DFT results

[PBE+D3(BJ)] NbWMo2S8 (Cm), sheet, 1 layer: ΔE_f = -0.94 eV per atom
[PBE+D3(BJ)] demicheleite-(Br) (bismuth sulfobromide) (No. 62): ΔE_f = -0.73 eV per atom; vs experiment: formation enthalpy = -168.2 kJ/mol (powder, 298 K, decomposition pressure measurements)
[MACE-MPA-0 (machine-learned potential)] BaSrTiRuO6 (No. 99): ΔE_f = -2.58 eV per atom
[DFT (r2SCAN)] Ga7AlSbP2As5 (No. 6) (remark: doubtful: it includes the strain energy of another functional's geometry): ΔE_f = -0.44 eV per atom
[WC] Ga2CO (P3m1) (remark: doubtful: it includes the strain energy of another functional's geometry): ΔE_f = -0.43 eV per atom
[PET-OMat-S (machine-learned potential)] Y3C2Br (No. 164): ΔE_f = -0.87 eV per atom
[r2SCAN+D4] NaH3SO5 (No. 9): ΔE_f = -1.48 eV per atom; vs experiment: formation enthalpy = -339.2 kcal/mol (monoclinic)
[DFT (PBE)] Na3I2Cl (No. 15) (remark: doubtful: it includes the strain energy of another functional's geometry): ΔE_f = -1.51 eV per atom